Calculated properties

YF3 (Pm-3m) by PBEsol => volume per atom 20 Å³ per atom; vs experimental value: YF3 (Pnma): volume 11.95 Å³/atom (diffraction)
Al3AsSb2 (Pm, No. 6), substitutional silicon impurity at the aluminum site (SiAl) (site 4 of 6), 1 out of 12 by PBEsol => ΔE_sub 1.4 eV
V2TiC2 (R-3m, No. 166), (11-20)-oriented surface, slab thickness = 7.3 Å by HSE03 => density of states within about 0.2 eV of the Fermi energy 0.406 states/eV per atom
InPdBa (C2/m, No. 12), (010)-oriented surface, slab thickness = 9.5 Å by PET-OMat-S (machine-learned potential) => surface energy γ 0.6 J m-2